First-principles data

Cs₂Ca₂PSb in P4mm
functional: PBEsol
elastic constant C44: 6.72 GPa
Poisson's ratio (Hill average): 0.268
longitudinal speed of sound in a polycrystal: 3.073 km/s
transverse speed of sound in a polycrystal: 1.731 km/s
elastic Debye temperature: 171.0 K

CsKAu₂ in P4/mmm
functional: BLYP
volume: 41.3 Å³/atom

ZnSnPSb in Cc
functional: r²SCAN
volume: 26.5 Å³/atom

Nb₃Hf₂VGeSi₂ in Amm2
functional: r²SCAN
volume: 16.9 Å³/atom

(110) TaNbMoMn surface in F4̄3m, 8.8 Å film
functional: HSE06
remark: doubtful: it includes the strain energy of another functional's geometry
surface energy: 2.99 J/m2

MgHgTeSe in Pm
functional: PBEsol
volume: 30.6 Å³/atom

Ag₂Cu₃AuI₈ in C2
functional: PBEsol
volume: 31.2 Å³/atom

TiPt9Cu2 in P4/mmm, neutral Pt vacancy (site 4 of 4), 48-atom cell
functional: PBEsol
density of states within about 0.4 eV of the Fermi level: 0.864 states/eV per atom

(001) Nb₆Mo₅Pt surface in Immm, 6.8 Å film
functional: PBEsol
surface energy: 3.17 J/m2

BaLa2ZnS5 in I4/mcm, Sr substituting for La, 1 in 8
functional: SevenNet-l3i5 (machine-learned potential)
substitution energy: 1.02 eV

La₃PtSi₃ in P1̄
functional: r²SCAN
lattice constant a: 4.416 Å
lattice constant b: 6.094 Å
lattice constant c: 13.59 Å

CdZnO₂ in Cmmm, Sb on the Cd site (SbCd), 1 in 8
functional: vdW-DF-C09
remark: doubtful: it includes the strain energy of another functional's geometry
substitution energy: 0.83 eV

Ca₆AuSb₂ in P6̄2m
functional: r2SCAN+SOC
remark: doubtful: it includes the strain energy of another functional's geometry
formation energy: -0.91 eV/atom

SrRu₂O₆ in P3̄1m, Mg on the Sr site (MgSr), 12.5% Mg
functional: r²SCAN
remark: doubtful: the cells may differ in a second way, such as a distortion that only some of them made, so their differences needn't come from the stated change
lattice constant a: 5.250 Å
lattice constant c: 5.084 Å
change in volume per atom: -0.604 %

NbMnPd₂ in P4/mmm
functional: r²SCAN
lattice constant a: 3.917 Å
lattice constant c: 3.962 Å

Cd₂ZnS₂Se in R3, neutral Zn monovacancy (VZn) (next to 4 S), 48-atom cell, from the pure elements
functional: r²SCAN
formation energy: 4.29 eV

Ag₄BiSb in F4̄3m, neutral Ag monovacancy (VAg), 24-atom cell, from the pure elements
functional: PET-OMAD-S (machine-learned potential)
formation energy: 0.61 eV

CaMg5Pt6 in Cmmm, Pb substituting for Mg (site 2 of 3), 1 in 15
functional: r²SCAN
density of states within about 0.4 eV of the Fermi level: 0.236 states/eV per atom

pyrite-type magnesium peroxide
functional: PBEsol
lattice constant a: 4.836 Å
experiment: MgO2 (Pa-3): a = 4.839 Å (nanostructure, powder XRD matched to a JCPDF card)

(110) CuAl₅ surface in Pmmm, 11.2 Å film
functional: r²SCAN
remark: doubtful
density of states within about 0.2 eV of the Fermi level: 0.393 states/eV per atom

YNiIn₂ in Cmcm
functional: r²SCAN
density of states within about 0.4 eV of the Fermi level: 0.428 states/eV per atom

LaCoRhPt₃ in Imma
functional: PBEsol
remark: not the ground state
bulk modulus: 182 GPa

(110) Co₃Pt₄Cu surface in P4/mmm, 3.8 Å film
functional: HISS
remark: doubtful: the cells may be in different spin or electronic states, so their differences needn't come from the stated change
density of states within about 0.2 eV of the Fermi level: 0.296 states/eV per atom
spin polarisation near the Fermi level: -43.21 %
largest spin moment on one atom: 2.651 μB

Ir₃CoSi₂ in Pmc2₁
functional: PBEsol+DMFT
largest lasting moment of a d shell in the paramagnet: 0.386 μB
largest instantaneous moment of a d shell: 1.442 μB
mass enhancement of the quasiparticles: 1.376